DFT results

Formula & Space group & System & experiment & Method & Result \\
\hline
ilmenite-type MnGeO3 & R-3 & gap: HSE06, wavelength: 589, thickness: 500 & - & r2SCAN with independent particles and HSE06's gap & polarization-dependent absorption edge shift 0.36 eV; abs. coeff. (589 nm) 0.00 per μm; theoretical maximum solar cell efficiency for a film 500 nm thick 0.2 %; ion-clamped dielectric constant within the independent-particle approximation (IPA) 3.77; Abbe's number 38.6 \\
Ag₂GeO₃ & P2₁2₁2₁ & gap: HSE06, wavelength: 589, thickness: 500 & - & r2SCAN with independent particles and HSE06's gap & polarization-dependent absorption edge shift 0.48 eV; abs. coeff. (589 nm) 3.41 per μm; theoretical maximum solar cell efficiency for a film 500 nm thick 30.6 %; ion-clamped dielectric constant within the independent-particle approximation (IPA) 4.80 \\
Pr3Re2O9 & P-1 & gap: HSE06, wavelength: 589, thickness: 500 & - & r2SCAN with independent particles and HSE06's gap & polarization-dependent absorption edge shift 0.12 eV; abs. coeff. (589 nm) 2.42 per μm; theoretical maximum solar cell efficiency for a film 500 nm thick 27.1 %; ion-clamped dielectric constant within the independent-particle approximation (IPA) 6.23 \\
Ruddlesden–Popper Sr₃Ti₂O₇ & I4/mmm & gap: HSE06, wavelength: 589, thickness: 500 & electronic permittivity = 4.7 (powder, infrared reflectivity fit) & r2SCAN with independent particles and HSE06's gap & polarization-dependent absorption edge shift 0.52 eV; abs. coeff. (589 nm) 0.00 per μm; theoretical maximum solar cell efficiency for a film 500 nm thick 0.2 %; ion-clamped dielectric constant within the independent-particle approximation (IPA) 4.47; Abbe's number 22.4 \\